DFT results

At the DFT (PBEsol) level, cubic CdF₂ (ε_biax = +2.4% in the (001) plane) shows a calculated energy gap of 2.76 eV. Experiment gives unstrained CdF2 (cubic fluorite, Fm-3m) a band gap of 8.0 eV.

At the DFT (PBEsol) level, Mg₂SiO₄ (Fd3̄m, No. 227) shows a calculated energy gap of 4.93 eV. Measurements on Mg2SiO4 (forsterite, Pnma) find a band gap of 7.8 eV.

At the TPSS level, Sc₂InN₃ (I4/mmm, No. 139) shows a calculated energy gap of 0.57 eV.

At the DFT-LDA level, ordered Ge₀.₁₂₅Si₀.₈₇₅ (I4̄2m, No. 121) shows a calculated energy gap of 0.39 eV.

At the HSE06 hybrid DFT level, zircon-type ScPO₄ (I4₁/amd, No. 141) shows a calculated energy gap of 6.79 eV. When ScPO4 (I41/amd) is measured, the optical gap is 7.5 eV (powder, exciton peak in VUV luminescence excitation spectrum).

At the GLLB-SC level, antifluorite Na₂S shows a calculated energy gap of 5.70 eV.

According to r2SCAN meta-GGA, BAlN2 (R-3m) has a calculated energy gap of 3.14 eV.

At the DFT (PBEsol) level, K₂Te (Fm3̄m, No. 225) ((001) biaxial strain, ε_∥ = +2%, ε_⊥ = 0) shows a calculated energy gap of 2.07 eV.